With r2SCAN, we obtain for In2AlAs2Sb (space group I-4m2) (remark: without LO-TO splitting) an ω_max(Γ) of 331 cm⁻¹. With PET-OMat-S (machine-learned potential), we obtain for InAuPdSb (space group #216) (remark: without LO-TO splitting) an ω_max(Γ) of 107 cm⁻¹. Experiment gives SiC (3-layer polytype, F-43m) at ambient pressure a highest zone-centre phonon of 795 cm⁻¹ (Raman). Calculations on 4H-SiC (space group P63mc) (at 6 GPa) with PBEsol (remark: without LO-TO splitting) yield an ω_max(Γ) of 935 cm⁻¹. Calculations on Cs₄SnS₄ (space group #215) with PET-MAD-S 1.6 (machine-learned potential) (remark: without LO-TO splitting) yield an ω_max(Γ) of 318 cm⁻¹. With PET-OMat-S (machine-learned potential), we obtain for LiFe₂AgO₆ (space group #155) (remark: without LO-TO splitting) an ω_max(Γ) of 509 cm⁻¹. Calculations on Ag₃SBr (space group #155) with PBEsol (remark: without LO-TO splitting) yield an ω_max(Γ) of 291 cm⁻¹. Calculations on Al2PCl2Br (space group P2/m) with PET-OMat-S+D3(BJ) (machine-learned potential) (remark: without LO-TO splitting) yield an ω_max(Γ) of 545 cm⁻¹. With GFN1-xTB (tight binding), we obtain for GaAl₂As₃ (space group #156) (ε_biax = -2.4% in the (0001) plane) (remark: without LO-TO splitting) an ω_max(Γ) of 359 cm⁻¹. Calculations on In2PSb (space group P-4m2) (on the lattice of In2PAs) with PBE (remark: without LO-TO splitting) yield an ω_max(Γ) of 309 cm⁻¹. Calculations on a sheet of HfNBr with PBE (remark: without LO-TO splitting) yield an ω_max(Γ) of 664 cm⁻¹. With r²SCAN+rVV10, we obtain for SrAl₂HfO₆ (space group #123) (remark: without LO-TO splitting) an ω_max(Γ) of 871 cm⁻¹. With PBE+D3(BJ), we obtain for InGaS₂ (space group #186) (lattice fixed to that of InGaSe₂) (remark: without LO-TO splitting) an ω_max(Γ) of 295 cm⁻¹. In the lab, unstrained KMgF3 (cubic perovskite, Pm-3m) shows a highest zone-centre phonon of 498 cm⁻¹ (highest of three infrared-active f1u modes, infrared absorption). With PBEsol, we obtain for perovskite KMgF₃ ((001) plane strained biaxially by +3%, remaining dimensions unchanged) (remark: without LO-TO splitting) an ω_max(Γ) of 463 cm⁻¹. Calculations on B2 CoGa (space group Pm-3m) (-3% biaxial strain in the (001) plane) with PET-MAD-S 1.6 (machine-learned potential) (remark: without LO-TO splitting) yield an ω_max(Γ) of 260 cm⁻¹. Calculations on InTe (space group #225) (ε_biax = -1% in the (001) plane) with LDA (remark: without LO-TO splitting) yield an ω_max(Γ) of 104 cm⁻¹. Calculations on PbGe₇ (space group #25) with PET-MAD-S 1.6 (machine-learned potential) (remark: without LO-TO splitting) yield an ω_max(Γ) of 274 cm⁻¹. With GFN1-xTB (tight binding), we obtain for CSi₂N₄ (space group #11) (remark: without LO-TO splitting) an ω_max(Γ) of 1099 cm⁻¹. With PET-MAD-S 1.6 (machine-learned potential), we obtain for Hf₃Ta₂NbC₆ (space group #12) (remark: without LO-TO splitting) an ω_max(Γ) of 668 cm⁻¹. Calculations on W₂S₃Se (space group #25) with PBE+D3(BJ) (remark: without LO-TO splitting) yield an ω_max(Γ) of 430 cm⁻¹. Calculations on GaAlAsSb (space group Pmm2) (-3% biaxial strain in the (001) plane) with LDA (remark: without LO-TO splitting) yield an ω_max(Γ) of 369 cm⁻¹. With PET-MAD-S 1.6 (machine-learned potential), we obtain for ScGaN₂ (space group #156) (lattice fixed to that of ScAlN₂) (remark: without LO-TO splitting) an ω_max(Γ) of 674 cm⁻¹. Calculations on HfGeO4 (space group C2/m) with SevenNet-0+D3(BJ) (machine-learned potential) (remark: without LO-TO splitting) yield an ω_max(Γ) of 905 cm⁻¹. With MACE-MPA-0 (machine-learned potential), we obtain for Hf₄TiCN₄ (space group #160) (remark: without LO-TO splitting) an ω_max(Γ) of 524 cm⁻¹. Calculations on C15 HfNi₂ (space group #227) with PET-OMat-S (machine-learned potential) (remark: without LO-TO splitting) yield an ω_max(Γ) of 346 cm⁻¹.